[r2SCAN] NbTi2KN4 in No. 11: E_form = -1.38 eV per atom
[r2SCAN] Pt3Sb in No. 139: magnetic moment per atom = 0.00 Bohr magnetons per atom
[RPBE] Ti3W2C4N in P63mc, (10-10) surface: energy of nitrogen adsorption with the revised Perdew–Burke–Ernzerhof (RPBE) functional = -0.63 eV
[r2SCAN] Sc8Co12ZnSi3 in P-3m1: K0 = 134 GPa
[r2SCAN] Nb6Sr3F20 in No. 164: magnetic moment per atom = 0.00 Bohr magnetons per atom
[B3LYP] Nb6As5S4 in No. 189: E_form = -0.75 eV per atom
[r²SCAN+rVV10] (10-1)-oriented Cd7MoAs15Se surface in No. 1: γ_surf = 0.44 J m-2
[a calculation of effective masses (r²SCAN on HSE06's structure, without spin-orbit coupling)] SiC in P42/mnm: energy separation between the CBM and the opposite-spin conduction band edge = 0.00 eV, energy of the next band above the CBM at the same k-point, relative to the CBM = 3.17 eV, smallest energy separation to the next band among states near the valence band maximum = 0.00 eV, minimum eigenvalue of the hole effective-mass tensor = 0.47 m_0, effective hole mass mh* along the direction of largest mass = 1.75 m_0, absolute VBM offset between spin channels = 0.00 eV; vs measured: SiC (phase not stated): hole mass 1 m_e (mean value)
[r2SCAN] Mg2Ti3Pt23 in P4mm: D_calc = 18.34 g/cm³, signed distance to the hull of all other phases (positive above) = 14 meV per atom, energy of cohesion = 5.91 eV per atom, DOS at EF = 0.78 per eV per atom
[HSE06] LaWN3 in C2/c: calculated energy band gap = 3.49 eV; vs measured: LaWN3 (R3c): band gap 1.2 eV (powder)
[r2SCAN] Li6Zn3N4 in P-3m1: volume = 9.8 Å³ per atom
[r2SCAN] TbIrSi in Pnma: modulus of elasticity in shear = 73 GPa, Young modulus = 188 GPa
[r2SCAN] VBe2C2 in P-3m1: D_calc = 4.04 g/cm³, signed distance to the hull of all other phases (positive above) = 88 meV per atom, energy of cohesion = 5.83 eV per atom, DOS at EF = 0.23 per eV per atom
[HSEsol] Mo8WRb8Sb6TeO48 in No. 5: D_calc = 5.03 g/cm³
[r²SCAN+U] (331)-oriented pyrochlore In2Pt2O7 surface (remark: may be polar): γ_surf = 1.98 J m-2
[r²SCAN+U] gamma-FeO2H in No. 36: magnetic moment per atom = 0.00 Bohr magnetons per atom
[r2SCAN] Al4V in No. 11: D_calc = 3.57 g/cm³, signed distance to the hull of all other phases (positive above) = 29 meV per atom, energy of cohesion = 4.05 eV per atom, DOS at EF = 0.31 per eV per atom
[r2SCAN] PaGe in No. 225: modulus of elasticity in shear = 55 GPa, Young modulus = 141 GPa
[r2SCAN] (20-1)-oriented KTh2P3O12 surface in No. 15: γ_surf = 0.54 J m-2
[HSE06] PbVO4H in No. 7: calculated direct gap Eg^dir = 3.70 eV
[r2SCAN] Be2GeSiBN5 in No. 5: D_calc = 4.08 g/cm³, signed distance to the hull of all other phases (positive above) = 102 meV per atom, energy of cohesion = 5.67 eV per atom
[r2SCAN] (111)-oriented HgRb2H4 surface in No. 62: γ_surf = 0.25 J m-2
[HSE06] α-quartz-type GaAsO4 in No. 152: calculated direct gap Eg^dir = 5.49 eV, calculated band gap in the presence of spin-orbit coupling = 5.42 eV
[r²SCAN+rVV10] VMg3S4 in No. 166: modulus of elasticity in shear = 61 GPa, Young modulus = 148 GPa